Computed values

ScBAs2 [P3m1, No. 156] was studied in DFT-PBEsol, where its energy of formation equals -0.07 eV/atom.
Fe2V2O7 [Fdd2, No. 43] was studied in PBE+U, where its energy of formation equals -2.10 eV/atom.
Within hybrid DFT (HSE06), Y3Sc2InN6 [P3m1, No. 156] is found to have a computed smallest direct gap of 2.147 eV.
ordered In0.75Al0.25N [Pm, No. 6] was studied in LAK, where its computed band gap equals 0.95 eV.
AgCrSnS4 [P2/m, No. 10] was studied in DFT-PBEsol, where its volume equals 20.1 Å³/atom.
Within MACE-MPA-0 (machine-learned potential), BaNi2AsSb [I4mm] (+1.5% uniaxial strain along [001]) is found to have a volume of 22.1 Å³/atom.
Hg4P [R-3m, No. 166] was studied in DFT-PBE, where its energy of formation equals 0.34 eV/atom.
Within DFT-PBEsol, NaMo2O4 [I41/amd] is found to have an energy of formation of -1.69 eV/atom.
PdNiSi [P-62m, No. 189] was studied in DFT-PBE, where its volume equals 12.8 Å³/atom.
NbVMoO8 [Cm, No. 8] (+2% uniaxial strain along [001]) was studied in LDA+U, where its hole mass (harmonic mean over directions) equals 2.104 m_e.
ordered W0.5Mo0.5O3 [P4mm, No. 99] was studied in DFT-PBE, where its computed smallest direct gap equals 0.205 eV.
cubic K2PtI6 was studied in DFT-PBE, where its computed band gap equals 0.39 eV. Measurements on K2PtI6 (P4/mnc) find a band gap of 1.36 eV (powder).
ScAlO3 perovskite [Pnma] was studied in WC (remark: doubtful: it includes the strain energy of another functional's geometry), where its energy relative to the R3 structure equals -76.27 meV/atom.
Within DFT-PBE, ZrNiP [P-62m, No. 189] is found to have a volume of 14.4 Å³/atom.
Na3AgH4O4 [Cm, No. 8] (-1.5% uniaxial strain along [010]) was studied in HSE06@PBE, where its computed smallest direct gap equals 2.987 eV.
AlBP2 [P1, No. 1] (P1 order) was studied in DFT-PBEsol, where its energy relative to the P3m1 order equals -42.12 meV/atom.